DFT results

We ran vdW-DF3-opt1 on an ordered AlAs$_{0.5}$Sb$_{0.5}$(11$\bar{2}$0) slab (No. 156) (4.2 Å thick) and found that its calculated band gap is 1.7 eV.
When a MnRuCoGa(1 1 0) slab (No. 216) (8.2 Å thick) is calculated with r2SCAN, the density of states within about 0.2 eV of the Fermi level is 0.772 states/eV per atom, the spin polarisation near the Fermi level is 17.72 % and the largest spin moment on one atom is 3.734 μB.
When a Zr$_2$TiN$_2$(0 1 0) slab (No. 12) (4.6 Å thick) is calculated with r2SCAN, the work function is 3.1 eV.
We ran HSE06 on a Sc$_4$Au$_2$CuGa(11$\bar{2}$0) slab (No. 166) (4.7 Å thick) (remark: doubtful: it includes the strain energy of another functional's geometry) and found that its surface energy is 1.3 J/m².
When a RbSbO$_2$(0 0 1) slab (No. 15) (9.3 Å thick) is calculated with r2SCAN, the electron affinity is 2.0 eV.
When a Mg$_3$Hf$_2$TiN$_6$(1 0 0) slab (No. 12) (19.8 Å thick) is calculated with PBEsol, the ionization potential is 4.0 eV.
When a CuPt-ordered GaP$_{0.5}$As$_{0.5}$(11$\bar{2}$0) slab (5.9 Å thick) is calculated with HSEsol, the ionization potential is 5.7 eV.
When Sc3ZrO (Pm-3m) is calculated with LDA, the density of states within about 0.4 eV of the Fermi level is 1.277 states/eV per atom.
When a (010) film of CuInS$_2$ (roughly 8 angstroms thick, using the ordered phase's crystallographic axes) is calculated with WC, the electron affinity is 4.4 eV.
We ran r2SCAN on a hafnium-for-titanium substitution (HfTi) in TiZn (No. 123) (1-in-16 replacement) and found that its substitution energy is 0.2 eV.
We ran rSCAN on NbMoB$_2$ (No. 38) and found that its density of states within about 0.4 eV of the Fermi level is 0.364 states/eV per atom.
When a Ti$_3$GaAl$_2$(1 0 0) slab (No. 12) (8.4 Å thick) is calculated with r2SCAN, the mean distance to the nearest neighbour is 2.766 Å, the distance between the film's outermost nuclei is 7.143 Å and the shortest distance between two atoms is 2.727 Å.
We ran r2SCAN on CrMnRh$_6$ (No. 123) and found that its density of states within about 0.4 eV of the Fermi level is 1.082 states/eV per atom, its spin polarisation near the Fermi level is 28.92 % and its largest spin moment on one atom is 3.802 μB.
When In5Te2Se2S (R3m) is calculated with r2SCAN, the volume is 27 Å³ per atom.
We ran PET-OMat-S (machine-learned potential) on Hf8AlGaGe2B4 (Imm2) and found that its energy of formation is -0.5 eV per atom.
We ran rMS-RPBEl on a rhodium-for-silver substitution (RhAg) in L1₂-ordered Pt$_3$Ag (1-in-8 replacement) (remark: doubtful: it includes the strain energy of another functional's geometry) and found that its substitution energy is -0.3 eV.
We ran HSE06 on an Al$_2$BP$_3$(1 0 0) slab (No. 44) (9.0 Å thick) and found that its calculated smallest direct gap is 1.780 eV.
We ran MS-PBEl on a Ni$_5$Si(0 1 0) slab (No. 59) (10.9 Å thick) (remark: doubtful: it includes the strain energy of another functional's geometry) and found that its surface energy is 2.4 J/m².
When Mn substituting for Zn in ilmenite-type ZnGeO3 (R-3) (1 in 8) is calculated with r2SCAN, the substitution energy is -0.6 eV.
We ran r2SCAN on a rhenium-for-platinum substitution (RePt) in 1T-PtTe$_2$ (1-in-9 replacement) and found that its density of states within about 0.4 eV of the Fermi level is 0.383 states/eV per atom.
When Ni$_2$Co$_5$CuAl$_8$ (No. 38) is calculated with MACE-MPA-0 (machine-learned potential), the energy of formation is -0.6 eV per atom.
In the lab, HgS (F-43m) shows a volume of 25.05 Å³/atom (diffraction). When rock-salt HgS (No. 225) is calculated with WC, the volume is 20 Å³ per atom.
We ran r2SCAN on a nickel-for-cobalt substitution (NiCo) (8-fold site) in Co$_4$Ga$_3$Ge (No. 123) (1-in-16 replacement) and found that its density of states within about 0.4 eV of the Fermi level is 0.404 states/eV per atom, its net spin moment of the cell is 9.909 μB and its largest spin moment on one atom is 0.858 μB.
We ran r2SCAN+rVV10 on a sheet of Ge$_6$SnTe$_8$ (No. 148) (1L) and found that its energy of formation is 0.1 eV per atom.